Q: What does rSCAN give for IrNbSi (space group F-43m)?
A: The theoretical band-gap energy is 0.70 eV.

Q: What does DFT (r2SCAN) give for Zn4Sn2MgO7 (space group R3m)?
A: The mean atomic volume is 13.3 Å³/atom.

Q: What does hybrid DFT (HSE06) give for InAu2Ca (space group Fm-3m)?
A: The theoretical band-gap energy is 0.00 eV.

Q: What does MS0 give for Al2GaN2P (space group Cm) (-1.2% biaxial strain in the (100) plane)?
A: The mean atomic volume is 13.2 Å³/atom.

Task: estimate the PBEsol+D3 result for 3R-GaCuO2 (at 2.5 GPa).
Answer: mean atomic volume 10.7 Å³/atom
In the lab, GaCuO2 (R-3m) at ambient pressure shows a volume of 11.32 Å³/atom (diffraction).

Task: estimate the DFT (r2SCAN) result for CdCu4Sc (space group F-43m) (-1.2% biaxial strain in the (110) plane) (remark: without LO-TO splitting).
Answer: top zone-centre optical mode 315 1/cm

Q: What does EAM (force field) give for AgW5 (space group Cmmm) (+2% biaxial strain in the (001) plane, other dimensions held)?
A: The strain-induced change in total energy is 23.64 meV per atom and the avg. in-plane stress (+ = tension) is 11.21 GPa.

Q: What does DFT (PBEsol) give for AlRu (space group Cmme)?
A: The electronic DOS in a window of about ±0.2 eV centered on the Fermi energy is 1.002 states/eV per atom.